DFT results

Q: What does r2SCAN+D3(BJ) give for trigonal As5P3 in P3m1?
A: The density of states within about 0.2 eV of the Fermi level is 0.117 states/eV per atom.

As measured, unstrained AlP (zincblende, F-43m) has a static permittivity of 9.8.
Task: estimate the GGA-PBEsol result for zinc-blende AlP in F-43m (+1.5% shear strain between [110] and [001]).
Answer: static permittivity 11

Task: estimate the r²SCAN result for tetragonal InCu2Co in P4/mmm (remark: doubtful: the run may have ended in a false, metastable or unconverged electronic or spin state).
Answer: resistivity at 300 K 12 μΩ cm

Experiment gives YNaS2 (R-3m) a band gap of 4.01 eV (doped, band edge in photoluminescence excitation).
Task: estimate the SCAN result for rhombohedral YNaS2 in R-3m.
Answer: calculated band gap 2.7 eV

Task: estimate the GGA-PBEsol result for Cs3BS3 in P63/m.
Answer: highest zone-centre vibration of the computed cell 803.3 cm⁻¹ and hole mass (harmonic mean over directions) 2.330 m_e

Q: What does MACE-MPA-0 (machine-learned potential) give for rhombohedral NaYSTe in R3m?
A: The volume is 29 Å³ per atom.

Q: What does HSE06+D3(BJ) give for monoclinic ordered GeS0.5Te0.5Se in Cm (remark: without LO-TO splitting)?
A: The top optical phonon is 408 cm⁻¹.

Task: estimate the GGA-PBEsol result for tetragonal ordered In0.4Ga0.4Al0.2Sb in I-4m2.
Answer: shear modulus (Hill average) 25.45 GPa, Young's modulus (Hill average) 64.83 GPa, elastic constant C11 86.02 GPa, elastic constant C12 21.16 GPa, elastic constant C13 35.99 GPa and elastic constant C33 71.14 GPa

Task: estimate the LDA result for BSe in R-3m.
Answer: calculated band gap 1.6 eV

Q: What does r²SCAN give for monoclinic Al2MgSe3S in Cm?
A: The volume is 24 Å³ per atom.

Task: estimate the N12 result for monoclinic Cd4Mg2TeSSe4 in C2/m (remark: without LO-TO splitting).
Answer: top optical phonon 232 cm⁻¹

Task: estimate the r²SCAN result for elpasolite AlKCs2F6.
Answer: energy of formation -3.5 eV per atom

Task: estimate the LDA result for tetragonal Co2LaGe2 in I4/mmm.
Answer: volume 16 Å³ per atom

Task: estimate the HSE result for GeClBr in C2/m.
Answer: calculated band gap 3.3 eV

Task: estimate the GGA-PBEsol result for tetragonal W3TiTa in I4mm.
Answer: resistivity at 300 K 11 μΩ cm

Q: What does GGA-PBEsol give for monoclinic RuWN in C2/m?
A: The density of states within about 0.2 eV of the Fermi level is 0.570 states/eV per atom, the shear modulus (Hill average) is 142.5 GPa, the Young's modulus (Hill average) is 377.9 GPa, the Drude plasma energy (mean over directions) is 4.167 eV, the resistivity times mean free path, ρλ (mean over directions) is 10.93 10⁻¹⁶ Ω m² and the Poisson's ratio (Hill average) is 0.326.

In the lab, AlCl3 (C2/m) shows a volume of 22.09 Å³/atom (diffraction).
Task: estimate the HSE result for rhombohedral AlCl3 in R-3c.
Answer: volume 21 Å³ per atom

Task: estimate the GGA-PBEsol result for hexagonal PdLaP in P6_3/mmc.
Answer: energy of formation -1.3 eV per atom

Task: estimate the r2SCAN+rVV10+SOC result for monoclinic ordered Ba0.5Sr0.5Pb2Te3 in C2/m.
Answer: mean electron mass 0.13 electron masses

Q: What does HSE give for orthorhombic CaO2 in Cmcm (using the SrO2 cell parameters)?
A: The calculated smallest direct gap is 4.694 eV.

Task: estimate the GGA-PBEsol result for rhombohedral Pt3Ca2Si in R-3m.
Answer: volume 18 Å³ per atom

Task: estimate the r²SCAN result for tetragonal AgPt2Ti in I4/mmm.
Answer: calculated band gap 0.0 eV

Task: estimate the r²SCAN result for Ca3Y in Pm-3m.
Answer: density of states within about 0.2 eV of the Fermi level 1.377 states/eV per atom, mean Fermi velocity 2.988 10⁵ m/s, Drude plasma energy (mean over directions) 3.501 eV and resistivity times mean free path, ρλ (mean over directions) 16.75 10⁻¹⁶ Ω m²

As measured, Pt3Zn (Pm-3m) has a volume of 14.75 Å³/atom (diffraction).
Task: estimate the GGA-PBEsol result for Cu3Au-type Pt3Zn.
Answer: volume 15 Å³ per atom